Computed values

(51-1)-oriented monoclinic Fe8 Ga2 Sn1 surface [C2/m]; DFT (r2SCAN); surface energy 1.66 J/m²
tetragonal Ca1 Mn1 Si1 [P4/nmm]; DFT (r2SCAN); maximum on-site magnetic moment 3.75 Bohr magnetons; saturation magnetization 0.00 T; min(E_non-FM) − EFM -297 meV per magnetic atom; vs experiment: ordered moment 3.27 μB (powder, for Mn, neutron diffraction)
monoclinic As1 Cd2 P3 Sn2 [C2]; AMSET without the carriers' screening of phonons (r²SCAN's bands fitted to HSE06's, with spin-orbit coupling); relative contribution of polar optical phonons to hole scattering in the pure crystal at 300 K 95 %; ratio of the maximum p-type power factor along the best axis to the worst-axis power factor at the same carrier concentration (AMSET, 300 K) 1.1; maximum p-type power factor along the best axis at 300 K from AMSET 17.7 μW/(cm K²); hole conductivity σp from AMSET (10¹⁹ holes/cm³, 300 K) 168 S/cm; hole mobility at p = 10¹⁹ cm⁻³ and 300 K (AMSET) 105 cm2/V·s
orthorhombic Ge1 Mg1 Sr1 [Pnma]; DFT (r2SCAN); bulk modulus K 44 GPa
rhombohedral Se1 Sn2 Te2 [R-3m]; r²SCAN+rVV10; computed energy gap 0.00 eV
orthorhombic Bi1 Cs5 O1 [Immm]; HSE06+D3; total magnetic moment per atom 0.00 μ_B/atom
Cd2ZnS3 [Imm2], start: r²SCAN, carriers: holes; G₀W₀@r²SCAN, with spin-orbit coupling where it matters, averaged at 300 K; G₀W₀ mean hole effective mass mh* 0.74 m₀
tetragonal As1 Cu1 Ga2 Te2 [I-4m2]; hybrid DFT (HSE06); computed minimum direct energy gap 0.87 eV; computed SOC-corrected band gap 0.67 eV
tetragonal As4 La5 S1 [I4/m], spin-orbit: if heavy; phonons alone in r²SCAN, at 300 K; electron-phonon resistivity ρe-ph at T = 300 K 27.24 micro-ohm cm; r2SCAN electron mean free path at 300 K, including any spin-orbit correction 13.4 nm
Co2Al [P-3m1]; r²SCAN, from the optical spectrum; ωp,intra 5.82 eV
hexagonal Ac1 Bi1 Li1 [P-6m2]; r²SCAN+rVV10; bulk modulus K 47 GPa
tetragonal Hg1 Mg1 S4 Zn2 [I-4], temperature: 300; DFT (r2SCAN); lattice thermal conductivity along the c axis at 300 K (BTE, r2SCAN) 2.98 W m⁻¹ K⁻¹